{"compound": "ordered GaP0.75Sb0.25", "space_group": "Amm2, No. 38", "method": "PBE", "cell length a [angstrom]": 4.014, "b lattice parameter [angstrom]": 8.052, "unit-cell edge length c [angstrom]": 11.39, "D_calc [g/cm³]": 4.452, "⟨dNN⟩ [angstrom]": 2.421}
{"compound": "TiMoN2", "space_group": "P63/mmc", "system": "at 12 GPa", "method": "PBEsol", "cell length a [angstrom]": 2.796, "unit-cell edge length c [angstrom]": 10.98, "D_calc [g/cm³]": 7.671, "⟨dNN⟩ [angstrom]": 2.109, "minimum first-shell coordination distance d_min of Mo [angstrom]": 2.141, "maximum first-shell Mo–neighbour separation r_max [angstrom]": 2.141}
{"compound": "SiGe", "space_group": "P3m1", "system": "+3% biaxial strain in the (11-20) plane", "method": "PBEsol", "cell length a [angstrom]": 4.010, "unit-cell edge length c [angstrom]": 19.79, "D_calc [g/cm³]": 3.723, "⟨dNN⟩ [angstrom]": 2.420, "minimum first-shell coordination distance d_min of Si [angstrom]": 2.394, "maximum first-shell Si–neighbour separation r_max [angstrom]": 2.464}
{"compound": "HfMoTiN3", "space_group": "Imm2", "system": "+3% biaxial strain in the (001) plane", "method": "PBE", "cell length a [angstrom]": 3.174, "b lattice parameter [angstrom]": 4.501, "unit-cell edge length c [angstrom]": 9.156, "D_calc [g/cm³]": 9.251, "⟨dNN⟩ [angstrom]": 2.172, "minimum first-shell coordination distance d_min of Mo [angstrom]": 2.186}
{"compound": "cubic perovskite AlLaO3", "method": "r2SCAN", "cell length a [angstrom]": 3.787, "D_calc [g/cm³]": 6.539, "⟨dNN⟩ [angstrom]": 2.050, "minimum first-shell coordination distance d_min of La [angstrom]": 2.678, "maximum first-shell La–neighbour separation r_max [angstrom]": 2.678, "experimental value": "a = 3.818 Å (ideal cubic perovskite); AlLaO3 (rhombohedral perovskite, R-3c): density 6.51 g/cm³"}
{"compound": "anti-Th3P4-type La4Sb3", "system": "-2.4% uniaxial deformation along [111]", "method": "PBE", "cell length a [angstrom]": 9.687, "D_calc [g/cm³]": 6.734, "⟨dNN⟩ [angstrom]": 3.211, "minimum first-shell coordination distance d_min of Sb [angstrom]": 3.209, "maximum first-shell Sb–neighbour separation r_max [angstrom]": 3.530, "average transverse strain [%]": 0.809, "experimental value": "unstrained La4Sb3 (I-43d): a = 9.649 Å (diffraction)"}
{"compound": "ordered In0.25Ga0.75N", "space_group": "Pmn21, No. 31", "method": "PBEsol", "cell length a [angstrom]": 3.256, "b lattice parameter [angstrom]": 11.36, "unit-cell edge length c [angstrom]": 5.317, "D_calc [g/cm³]": 6.415, "⟨dNN⟩ [angstrom]": 1.962}
{"compound": "Hf2ZrTiO8", "space_group": "I-4, No. 82", "method": "PBEsol", "cell length a [angstrom]": 5.009, "unit-cell edge length c [angstrom]": 10.34, "D_calc [g/cm³]": 7.991, "⟨dNN⟩ [angstrom]": 1.974}